Calculated properties

PBEsol gives CuLi2Sb [Fm-3m, No. 225] a formation enthalpy of -0.3 eV atom⁻¹.
SevenNet-0 (machine-learned potential) gives Co2RhTa [P4/mmm, No. 123] a formation enthalpy of -0.3 eV atom⁻¹.
PBE predicts that O6Pb2SnZr [Pmm2, No. 25] (remark: doubtful: it includes the strain energy of another functional's geometry) has a formation enthalpy of -1.9 eV atom⁻¹.
SevenNet-l3i5 (machine-learned potential) predicts that Cd5Pt5Sr2 [P-6m2, No. 187] has a formation enthalpy of -0.5 eV atom⁻¹.
r²SCAN gives AlFe4GaO8 [F-43m, No. 216] a formation enthalpy of -2.0 eV atom⁻¹.
PBEsol gives Al2GaInO6 [P-6m2, No. 187] a formation enthalpy of -2.1 eV atom⁻¹.
r²SCAN predicts that MoS2Se2V [P3m1, No. 156] (remark: doubtful: it includes the strain energy of another functional's geometry) has a formation enthalpy of -0.9 eV atom⁻¹.
PBE+U predicts that Cd2FeO5Si [P4/nmm, No. 129] has a formation enthalpy of -2.1 eV atom⁻¹.
PBEsol gives KNbO3 [Amm2] (started as Pm) a formation enthalpy of -2.7 eV atom⁻¹. Experimentally, KNbO3 (Amm2) has a formation enthalpy of -1336 kJ/mol (orthorhombic perovskite, powder, 298 K, oxide melt solution calorimetry with thermochemical cycle).
PBE+D3(BJ) predicts that MoReS4 [P-3m1] has a formation enthalpy of -0.7 eV atom⁻¹.
PBE gives GeO8SnZr2 [I-42m, No. 121] a formation enthalpy of -2.4 eV atom⁻¹.
PBEsol predicts that CdLuV [Fmm2, No. 42] has a formation enthalpy of 0.2 eV atom⁻¹.
PBEsol predicts that barium monogermanide [Cmcm, No. 63] has a formation enthalpy of -0.6 eV atom⁻¹.
MACE-MPA-0 (machine-learned potential) predicts that BiSbSe4 [Cmmm] has a formation enthalpy of 0.0 eV atom⁻¹.
PET-OMat-S (machine-learned potential) gives Re2S7SeSn2 [P3m1, No. 156] (remark: doubtful: it includes the strain energy of another functional's geometry) a formation enthalpy of -0.1 eV atom⁻¹.
PBEsol gives Ba2H6Pt [Cmce, No. 64] a formation enthalpy of -0.6 eV atom⁻¹.
PBEsol gives AlGa3O6 [Cm, No. 8] a formation enthalpy of -2.1 eV atom⁻¹.
PBEsol predicts that Ga4NP3 [P-43m, No. 215] has a formation enthalpy of -0.3 eV atom⁻¹.
PET-OMAD-S (machine-learned potential) predicts that Al3GaP4 [P-43m, No. 215] has a formation enthalpy of -0.5 eV atom⁻¹.
revTPSS gives Lu3ScAg4 [Im-3m] (remark: doubtful: it includes the strain energy of another functional's geometry) a formation enthalpy of -0.3 eV atom⁻¹.
SevenNet-0 (machine-learned potential) gives Hf2TiNbO8 [P1] a formation enthalpy of -3.1 eV atom⁻¹.
PBE gives BaMn9Ge4 [I4/mcm] a formation enthalpy of -0.1 eV atom⁻¹.
r²SCAN+SOC predicts that NbP2Ta [Pmma, No. 51] has a formation enthalpy of -0.6 eV atom⁻¹.
PBEsol predicts that GaSeTeTl [Fmmm, No. 69] has a formation enthalpy of -0.4 eV atom⁻¹.